crystal & symmetry & system & method & remark & theoretical minimum direct energy gap [eV] & measured \\
\hline
Tl$_{2}$Te$_{3}$ (thallium telluride) & Cc & - & r2SCAN+rVV10, corrected for spin-orbit coupling & - & 0.74 & Tl2Te3 (C2/c): band gap 0.7 eV (single crystal, conductivity and Hall effect) \\
scheelite-type PbWO$_{4}$ & I4$_{1}$/a & structure relaxed at the r²SCAN level & CAM-B3LYP & - & 7.46 & band gap 3.9 eV (scheelite) \\
α-BaZn2As2 & Pnma & on the r2SCAN structure & evGW0 & - & 0.98 & - \\
Si-I & - & structure relaxed at the r²SCAN level & DD-RSH-CAM & - & 3.25 & smallest direct gap 3.4 eV (diamond, approximate) \\
Cs$_{2}$ZnGe$_{3}$S$_{8}$ & P2$_{1}$/c & - & r2SCAN-L & it relaxed far from the starting structure & 2.33 & - \\
β-CdTeO$_{3}$ & - & - & HSE06+D3 & - & 3.90 & - \\
Cs$_{2}$CuCl$_{4}$ (cesium copper chloride) & Pnma & - & MS2 & - & 1.28 & - \\
KSi2P3 & C2/c & - & revTPSS & - & 1.12 & - \\
MnSiO3 & P21/c & - & HSE06+D3 & D3 may have made this false & 4.31 & - \\
BaLa$_{2}$ZnO$_{5}$ (barium lanthanum zinc oxide) & I4/mcm & - & r2SCANh & - & 4.76 & - \\
ZnAl$_{2}$O$_{4}$ spinel & Fd$\bar{3}$m & - & HSEsol & - & 6.07 & - \\
double perovskite Sr$_{2}$CaWO$_{6}$ & P2$_{1}$/c & - & B3LYP & - & 4.99 & band gap 3.51 eV (double perovskite, powder, optical gap quoted from earlier work) \\
monoclinic Na$_{3}$AlF$_{6}$ & - & - & HSE06+D3 & - & 9.55 & - \\
LiAlO$_{2}$ (lithium aluminum oxide) & P4$_{1}$2$_{1}$2 & - & vdW-DF-cx & - & 4.71 & - \\
Na$_{2}$SrGeS$_{4}$ & R3c & structure relaxed at the r²SCAN level & r2SCAN0 & - & 4.80 & optical gap 3.8 eV (at an unstated temperature, from the absorption edge) \\
KAg$_{2}$SbS$_{3}$ & P$\bar{1}$ & structure relaxed at the r²SCAN level & G₀W₀@HSE06 & - & 3.08 & - \\
cubic KMnF$_{3}$ & - & - & revPBE+D3 & - & 2.93 & - \\
cassiterite (SnO$_{2}$) & - & - & r2SCAN+D4 & - & 1.84 & band gap 3.5 eV (rutile) \\
Sb2O3 & Fd-3m & - & BEEF-vdW & - & 3.68 & Sb2O3 (Pccn): optical gap 3.32 eV (taking the transition as direct, at an unstated temperature, by diffuse reflectance, on a powder) \\
PbBiO$_{2}$Cl & Cmcm & - & vdW-DF2 & - & 2.18 & optical gap 2.45 eV (at an unstated temperature, by diffuse reflectance, on a powder) \\
Na$_{2}$WO$_{4}$ (sodium tungsten oxide) & Fd$\bar{3}$m & - & PBE & - & 4.96 & - \\
BaMn$_{2}$Sb$_{2}$ (barium manganese antimonide) & I4/mmm & - & r2SCAN0 & - & 1.95 & band gap 0.41 eV (tetragonal ThCr2Si2-type, four-probe electrical resistivity) \\
vacancy-ordered double perovskite Cs$_{2}$TeI$_{6}$ & - & - & HSE06, corrected for spin-orbit coupling & - & 2.04 & - \\
P-phase NaNbO$_{3}$ & - & structure relaxed at the r²SCAN level & G₀W₀@r2SCAN & - & 4.19 & smallest direct gap 4.45 eV (295 K, spectroscopic ellipsometry) \\
CeWO$_{4}$Cl & Pc & - & HSEsol & - & 2.61 & - \\
K3Ta2AsS11 & Cc & - & optB88-vdW & - & 1.84 & optical gap 2.21 eV (powder, electronic absorption spectroscopy) \\
Pd$_{3}$P$_{2}$S$_{8}$ & P$\bar{3}$m1 & - & revPBE+D3 & - & 1.54 & - \\
IrS$_{2}$ (iridium sulfide) & Pnma & structure relaxed at the r²SCAN level & HSE06 & - & 1.19 & optical gap 0.9 eV (298 K) \\
Li(H$_{2}$SeO$_{3}$)(HSeO$_{3}$) & Pc & - & HSE06 & - & 6.05 & optical gap 4.9 eV (single crystal, 293 K, optical absorption edge) \\
zinc-blende AlSb & - & cell and ions relaxed in r2SCAN+rVV10 & G₀W₀@r2SCAN & - & 2.52 & smallest direct gap 2.3 eV (300 K) \\
cerussite (PbCO3) & Pnma & - & r2SCAN0 & - & 5.79 & band gap 4.4 eV \\
B$_{6}$P & R$\bar{3}$m & structure relaxed at the r²SCAN level & B3LYP & - & 4.06 & - \\